{"compound": "Zr-Pb compound Zr5Pb3", "space_group": "P63/mcm, #193", "method": "r²SCAN", "net magnetization [Bohr magnetons per atom]": 0.00}
{"compound": "rubidium tantalum sulfide Rb3TaS4", "space_group": "I-43m, #217", "method": "r²SCAN+rVV10", "net magnetization [Bohr magnetons per atom]": 0.00}
{"compound": "cobalt antimonate", "space_group": "P42/mnm, #136", "method": "r²SCAN", "maximum local magnetic moment [μ_B]": 2.57, "magnetization [T]": 0.35, "magnitude of the spin polarization at the Fermi level [%]": 66, "lab value": "ordered moment = 3.3 μB (powder, for Co, neutron diffraction)"}
{"compound": "KHPOF5", "space_group": "P21", "method": "r²SCAN+rVV10", "ΔEf [eV per atom]": -2.63}
{"compound": "CsBiO2", "space_group": "Pbcm", "method": "r²SCAN+rVV10", "cell volume per atom [Å³ per atom]": 23.9}
{"compound": "lanthanum titanium niobium oxide LaTiNbO6", "space_group": "C2, #5", "method": "r²SCAN", "shear modulus of elasticity [GPa]": 55, "E-modulus [GPa]": 144}
{"compound": "Be11C4N2", "space_group": "P-4m2, #115", "method": "r²SCAN", "ΔEf [eV per atom]": -0.50}
{"compound": "BaSrF4", "space_group": "R-3m", "method": "HSE", "calculated smallest direct gap [eV]": 8.80}
{"compound": "gadolinium gold antimonide GdAuSb", "space_group": "P63/mmc, #194", "method": "r²SCAN+rVV10", "maximum local magnetic moment [μ_B]": 7.09, "magnetization [T]": 0.00, "magnitude of the spin polarization at the Fermi level [%]": 0.0, "E(lowest non-FM order) − E(FM) [meV per magnetic atom]": -12}
{"compound": "AgSbN2F6", "space_group": "P-1", "method": "r²SCAN", "calculated density [g/cm^3]": 3.88, "formation energy with respect to competing phases [meV atom⁻¹]": 8, "atomisation energy per atom [eV per atom]": 3.80}
{"compound": "lanthanum manganese titanium oxide La2Mn2Ti2O11", "space_group": "Cm, #8", "method": "r²SCAN", "maximum local magnetic moment [μ_B]": 2.44, "magnetization [T]": 0.00, "E(lowest non-FM order) − E(FM) [meV per magnetic atom]": -2}
{"compound": "lutetium magnesium scandium selenide LuMgScSe4", "space_group": "Imma, #74", "system": "gap: G0W0, wavelength: 450, thickness: 500", "method": "r²SCAN with independent particles and G0W0's gap, where absorption reaches 1 per μm", "remark": "0.45 eV above the gap", "threshold energy hν for an absorption coefficient of 1 per micron [eV]": 3.36}
{"compound": "LiBeB2C2", "space_group": "P63/mmc", "method": "r²SCAN", "net magnetization [Bohr magnetons per atom]": 0.00}
{"compound": "thallium manganese telluride TlMnTe2", "space_group": "R-3m, #166", "method": "r²SCAN", "maximum local magnetic moment [μ_B]": 4.21, "magnetization [T]": 0.41, "magnitude of the spin polarization at the Fermi level [%]": 85, "E(lowest non-FM order) − E(FM) [meV per magnetic atom]": 70}
{"compound": "lithium metasilicate", "space_group": "Cmc21, #36", "method": "HSE", "cell volume per atom [Å³ per atom]": 9.8, "lab value": "volume = 9.83 Å³/atom (298 K, diffraction)"}
{"compound": "potassium silver vanadium sulfide KAg2VS4", "space_group": "I-42m, #121", "method": "GGA-PBE", "cell volume per atom [Å³ per atom]": 24.4}
{"compound": "CoBr2", "space_group": "Pnnm", "method": "r²SCAN+U", "cell volume per atom [Å³ per atom]": 24.6}
{"compound": "barium nickel iridium oxide Ba2NiIrO6", "space_group": "C2/m, #12", "method": "GGA-PBE", "net magnetization [Bohr magnetons per atom]": 0.00}
{"compound": "sodium copper zinc telluride Na2Cu2ZnTe3", "space_group": "P63mc, #186", "method": "r²SCAN", "cell volume per atom [Å³ per atom]": 25.2}
{"compound": "Mg2SbN3", "space_group": "Cc, #9", "method": "HSE", "ΔEf [eV per atom]": -0.39}
{"compound": "potassium zinc silicide KZn2Si2", "space_group": "I4/mmm, #139", "method": "GGA-PBE", "calculated density [g/cm^3]": 3.80, "formation energy with respect to competing phases [meV atom⁻¹]": 60, "atomisation energy per atom [eV per atom]": 2.44, "D(EF) [per eV per atom]": 0.27}
{"compound": "thulium cobalt nickel boride Tm3Co4Ni3B2", "space_group": "R3m, #160", "method": "GGA-PBE", "remark": "4f moments left out", "maximum local magnetic moment [μ_B]": 0.45, "magnetization [T]": 0.06, "magnitude of the spin polarization at the Fermi level [%]": 46, "E(lowest non-FM order) − E(FM) [meV per magnetic atom]": 2.9}
{"compound": "hafnium zirconium oxide HfZr2O6", "space_group": "P21/c, #14", "method": "HSE", "calculated VBM–CBM gap [eV]": 5.34}
{"compound": "Nd-Mg compound NdMg3", "space_group": "Pm-3m, #221", "method": "GGA-PBE", "cell volume per atom [Å³ per atom]": 26.9, "lab value": "NdMg3 (Fm-3m): volume = 25.23 Å³/atom (diffraction)"}